optB88-vdW predicts that Y5ScNi2Zn4 (space group C2/m) has an average DOS within approximately ±0.4 eV of the Fermi level of 0.730 states/eV per atom.
DFT-PBEsol predicts that Ag3AuZn (space group C2/c) has an E_f of -0.07 eV/atom.
WC gives WCoNi2Al4 (space group P4/mmm) a calculated VBM–CBM gap of 0.00 eV.
r2SCAN+D3(BJ)-ATM gives monoclinic benzene (C6H6) (space group P21/c) (+1.5% biaxial strain in the (001) plane) an E(ε) − E(0) of 0.160 meV/atom and an average of the two in-plane principal stresses (tension taken as positive) of 0.165 GPa.
DFT-PBEsol predicts that HfGa2 (space group Cmcm) (remark: doubtful) has an average DOS within approximately ±0.2 eV of the Fermi level of 0.526 states/eV per atom.
PET-OMAD-S (machine-learned potential) predicts that FeSi2 (space group Cmce) (at 6 GPa) has a mean atomic volume of 11.8 Å3/atom. Experiment gives FeSi2 (Cmce) at ambient pressure a volume of 12.54 Å³/atom (diffraction).
DFT (LDA) gives KHgH3 (space group Pm-3m) an average DOS within approximately ±0.2 eV of the Fermi level of 0.110 states/eV per atom.
HSEsol predicts that cubic GeTe (space group Fm-3m) has a calculated VBM–CBM gap of 0.37 eV. Measurements on GeTe (amorphous) find an optical gap of 0.7 eV (298 K, Tauc extrapolation, optical absorption).